orthorhombic Gd$_3$GaO$_6$ (Cmc2$_1$) by DFT-r2SCAN → average volume per atom 13.9 Å^3/atom [experiment: volume 13.90 Å³/atom (293 K, diffraction)]
LiSc3Mg3Ga2 (P-62m) by DFT-PBE → E$_f$ -0.29 eV atom⁻¹
monoclinic Na$_2$YSbS$_4$ (P2/m) by DFT-r2SCAN → E$_f$ -1.45 eV atom⁻¹
cubic potassium metatantalate by DFT-PBE → crystallographic density D$_x$ 6.83 g/cm3, energy above the convex hull of competing phases -74 meV/atom, E$_{coh}$ 6.33 eV atom⁻¹ [experiment: density 6.97 g/cm³ (perovskite)]
LaMn2AsF4 (I-4m2) by r2SCAN+U → crystallographic density D$_x$ 4.50 g/cm3, energy above the convex hull of competing phases 157 meV/atom
monoclinic CH$_4$O$_2$Se (P2$_1$) by r2SCAN+D4 → net magnetic moment μ 0.00 μB/atom
orthorhombic CsCdSbTe$_3$ (Cmcm) by r2SCAN+rVV10 → net magnetic moment μ 0.00 μB/atom
tetragonal Cs$_2$VI$_6$ (I4/mmm) by r2SCAN+rVV10 → crystallographic density D$_x$ 4.92 g/cm3, energy above the convex hull of competing phases 32 meV/atom, E$_{coh}$ 2.81 eV atom⁻¹
KFe2As2 (I4/mmm) by DFT-r2SCAN → E$_f$ -0.40 eV atom⁻¹
Ru2B3 (P63/mmc) by DFT-r2SCAN → E$_f$ -0.36 eV atom⁻¹
MgMnSiO4 (Pnma) by r2SCAN+U → crystallographic density D$_x$ 3.68 g/cm3, energy above the convex hull of competing phases -5 meV/atom
monoclinic KSbS$_2$ (C2/c) by DFT-PBE → crystallographic density D$_x$ 2.99 g/cm3, energy above the convex hull of competing phases -38 meV/atom, E$_{coh}$ 3.18 eV atom⁻¹ [experiment: density 3.26 g/cm³ (monoclinic, X-ray density)]
trigonal AgCoCrS$_3$ (P3m1) by DFT-r2SCAN → crystallographic density D$_x$ 4.79 g/cm3, energy above the convex hull of competing phases 51 meV/atom, E$_{coh}$ 3.96 eV atom⁻¹
rhombohedral Sr$_2$PCl (R-3m) by r2SCAN+rVV10 → crystallographic density D$_x$ 3.40 g/cm3, energy above the convex hull of competing phases -33 meV/atom, E$_{coh}$ 4.16 eV atom⁻¹
monoclinic Sc$_3$CoSi$_3$ (C2/m) by DFT-r2SCAN → average volume per atom 16.6 Å^3/atom
rhombohedral BiAlO$_3$ (R3m) by r2SCAN+rVV10, harmonic → min ω$_{opt}$(Γ) (r2SCAN, < 0 if imaginary) 122 1/cm, frequency of the top phonon branch at Γ at the r2SCAN level, ignoring LO-TO splitting 675 1/cm, lowest wavenumber of the cell-doubling phonons calculated with r2SCAN (negative if imaginary) -105 1/cm, phonon ω$_{min}$ (r2SCAN, negative if imaginary, else 0) -105 1/cm, r²SCAN maximum phonon frequency ω$_{max}$ 773 1/cm
monoclinic Na$_4$Cu$_2$S$_3$ (C2/m) by DFT-r2SCAN → E$_f$ -0.91 eV atom⁻¹
orthorhombic CsRbPt (Pnma) by DFT-r2SCAN → E$_f$ -0.08 eV atom⁻¹
orthorhombic NaNiV$_2$O$_6$ (Immm) by DFT-r2SCAN (remark: the magnetic order is undecided) → net magnetic moment μ 0.10 μB/atom
rhombohedral Bi$_2$Te$_2$Se (R-3m) by HSE06+D3 → calculated E$_g$ (direct) 0.38 eV, crystallographic density D$_x$ 8.18 g/cm3, energy above the convex hull of competing phases -11 meV/atom [experiment: band gap 0.3 eV (n-type), density 8.08 g/cm³ (kawazulite, calculated from X-ray cell)]
CrVO4-type TiPO4 (Cmcm) by r2SCAN+rVV10 → elastic shear modulus 65 GPa, Young's modulus of elasticity 162 GPa
orthorhombic Ba$_4$SbCl$_5$ (Immm) by r2SCAN+rVV10 → calculated band gap 1.50 eV
2H-WS2 (P63/mmc), gap: HSE06, wavelength: 589, thickness: 500 by r2SCAN+D4 with independent particles and HSE06's gap, where absorption reaches 1 per μm (remark: by direct transitions alone, 0.64 eV above the indirect gap) → E(α = 1 μm⁻¹) 2.24 eV
Cr8O21 (P-1), element: Li by r2SCAN+U → mean binding energy of lithium in the interstices 3.72 eV atom⁻¹, average lithium insertion voltage 3.72 V, volume expansion upon Li insertion 12.6 %, lithium atoms accommodated per host formula unit 2, ΔE vs. competing phases (Li-filled host) 72 meV/atom
Be6B2Se9 (P31m) by DFT-r2SCAN → net magnetic moment μ 0.00 μB/atom
La4Mg3MnNi16 (P-43m) by DFT-r2SCAN → largest site-resolved magnetic moment 4.26 Bohr magnetons, magnetic polarization J 0.26 T, magnitude of the spin polarization at the Fermi level 67 %, energy gain of the FM state over the most stable alternative spin configuration 55.7 meV per magnetic atom
orthorhombic FeGe$_3$O$_8$ (Pmmm) by r2SCAN+U → largest site-resolved magnetic moment 3.55 Bohr magnetons, magnetic polarization J 0.41 T, magnitude of the spin polarization at the Fermi level 82 %, energy gain of the FM state over the most stable alternative spin configuration 6 meV per magnetic atom
tetragonal samarium oxide chloride (P4/nmm) by DFT-PBE (remark: 4f moments left out) → net magnetic moment μ 0.00 μB/atom
tetragonal uranium dibismuthide (P4/nmm) by r2SCAN+rVV10 → largest site-resolved magnetic moment 2.49 Bohr magnetons, magnetic polarization J 0.00 T, magnitude of the spin polarization at the Fermi level 0.0 %, energy gain of the FM state over the most stable alternative spin configuration -41 meV per magnetic atom [experiment: ordered moment 2.1 μB (for U)]
rhombohedral CsGeF$_3$ (R3m) by DFT-HSE06 → calculated E$_g$ (direct) 4.90 eV
monoclinic LaBr$_2$Cl (P2$_1$/m) by diffusion Monte Carlo on cohesion (with LDA's fixed nodes, against r2SCAN+rVV10) → diffusion Monte Carlo correction to the cohesive energy 0.07 eV atom⁻¹
L12 ZrPt3 (Pm-3m) by the RPA on formation and cohesion (on PBEsol's orbitals) (remark: from hcp Zr) → E$_f$ (RPA) -1.09 eV atom⁻¹ [experiment: ZrPt3 (P63/mmc): formation enthalpy -552 kJ/mol (298 K)]